Ta3Ru2 (R-3m) (on the lattice of Mo3Ru2) was studied in LDA (VWN), where its density of states within about 0.2 eV of the Fermi energy equals 1.205 states/eV per atom.
CrPt5 (P4/mmm) (-1% biaxial strain in the (001) plane) was studied in vdW-DF2, where its density of states within about 0.2 eV of the Fermi energy equals 1.448 states/eV per atom, its near-EF spin polarization equals 9.63 % and its maximum local spin moment equals 0.969 μB.
PtPdGe2 (Pmn2_1) (+1.5% biaxial strain in the (001) plane) was studied in rev-vdW-DF2, where its density of states within about 0.2 eV of the Fermi energy equals 0.266 states/eV per atom.
RuCoCuAl (P4mm) was studied in DFT (r2SCAN), where its density of states within about 0.2 eV of the Fermi energy equals 0.737 states/eV per atom, its average electron speed at the Fermi level equals 3.249 10⁵ m/s, its near-EF spin polarization equals -63.66 % and its maximum local spin moment equals 1.360 μB.
Within TPSS, Nb (Im-3m) is found to have a density of states within about 0.2 eV of the Fermi energy of 1.536 states/eV per atom and an average electron speed at the Fermi level of 5.562 10⁵ m/s.
FeAu2Ga (Fm-3m) was studied in vdW-DF-C09 (remark: not the ground state), where its density of states within about 0.2 eV of the Fermi energy equals 1.132 states/eV per atom, its average electron speed at the Fermi level equals 2.730 10⁵ m/s, its near-EF spin polarization equals -74.32 % and its maximum local spin moment equals 2.884 μB.
CrMn2Pd (Fm-3m) was studied in PBEsol+SOC (remark: doubtful), where its density of states within about 0.2 eV of the Fermi energy equals 1.140 states/eV per atom, its maximum local spin moment equals 3.221 μB and its max. abs. orbital moment on a single atom equals 0.025 μB.
Within HSE12, WRu2Ni (P4/mmm) is found to have a density of states within about 0.2 eV of the Fermi energy of 0.276 states/eV per atom and an average electron speed at the Fermi level of 8.545 10⁵ m/s.
Mg2Ni2Si3 (C2/m) (+2% uniaxial strain along [100]) was studied in DFT-PBEsol, where its density of states within about 0.2 eV of the Fermi energy equals 0.300 states/eV per atom, its ΔE vs. the undeformed cell equals 2.880 meV/atom and its uniaxial stress σ (positive in tension) equals 3.342 GPa.
WPd7Pt (Imm2) was studied in DFT-PBEsol, where its density of states within about 0.2 eV of the Fermi energy equals 0.771 states/eV per atom.
Within DFT (LDA), Co2GaGe (Fm-3m) (+1.5% uniaxial strain along [111]) is found to have a density of states within about 0.2 eV of the Fermi energy of 0.672 states/eV per atom, an average electron speed at the Fermi level of 3.004 10⁵ m/s, a near-EF spin polarization of -1.68 % and a maximum local spin moment of 0.435 μB.
Within DFT (r2SCAN), Sn2Zn2SeTe3 (Cmmm) is found to have a density of states within about 0.2 eV of the Fermi energy of 0.251 states/eV per atom.
Within OFR2, KDyO2 (R-3m) (remark: doubtful: the average over energy may be far from the value at the Fermi level itself, and can even change the other way) is found to have a density of states within about 0.2 eV of the Fermi energy of 1.046 states/eV per atom.
Pt7Cu (Fm-3m) (at 5 GPa) was studied in hybrid DFT (HSE06), where its density of states within about 0.2 eV of the Fermi energy equals 0.684 states/eV per atom.
Mo3Rh2Cu3 (R32) was studied in vdW-DF-cx, where its density of states within about 0.2 eV of the Fermi energy equals 0.773 states/eV per atom.
Within DFT (r2SCAN), VCo5Al2 (R-3m) (remark: doubtful) is found to have a density of states within about 0.2 eV of the Fermi energy of 0.663 states/eV per atom, a near-EF spin polarization of -8.27 % and a maximum local spin moment of 2.091 μB.
Within rev-vdW-DF2, YIrGe2 (Cmcm) (at 9 GPa) is found to have a density of states within about 0.2 eV of the Fermi energy of 0.409 states/eV per atom.
AuSn5Sb4 (I4/mmm) was studied in DFT-PBEsol, where its density of states within about 0.2 eV of the Fermi energy equals 0.540 states/eV per atom.
Within LAK, Ti2Ag5 (R-3m) (at 12 GPa) is found to have a density of states within about 0.2 eV of the Fermi energy of 0.507 states/eV per atom.
FeGeAl (I4mm) was studied in WC, where its density of states within about 0.2 eV of the Fermi energy equals 0.274 states/eV per atom, its average electron speed at the Fermi level equals 4.236 10⁵ m/s, its near-EF spin polarization equals 56.70 % and its maximum local spin moment equals 1.110 μB.
Within DFT (LDA), Mn3Sn (Pm-3n) (remark: not the ground state) is found to have a density of states within about 0.2 eV of the Fermi energy of 1.663 states/eV per atom, a near-EF spin polarization of 40.15 % and a maximum local spin moment of 0.879 μB. In experiments on Mn3Sn (P63/mmc), the ordered moment is 3 μB (for Mn, by neutron diffraction).
YFe2Al2 (I4/mmm) was studied in DFT (r2SCAN), where its density of states within about 0.2 eV of the Fermi energy equals 0.748 states/eV per atom, its near-EF spin polarization equals -24.37 %, its VRH shear modulus G equals 41.59 GPa, its polycrystalline Young's modulus (Hill) equals 107.9 GPa, its elastic stiffness c11 equals 118.4 GPa and its elastic stiffness c12 equals 68.58 GPa.
CaNi3Si2 (P6/mmm) (+2% biaxial strain in the (10-10) plane) was studied in TPSS, where its density of states within about 0.2 eV of the Fermi energy equals 0.629 states/eV per atom.
Sr2VGeO6 (Fm-3m) (+2.25% shear strain between [001] and [110]) was studied in DFT (r2SCAN), where its density of states within about 0.2 eV of the Fermi energy equals 0.313 states/eV per atom, its near-EF spin polarization equals 100 % and its maximum local spin moment equals 1.029 μB.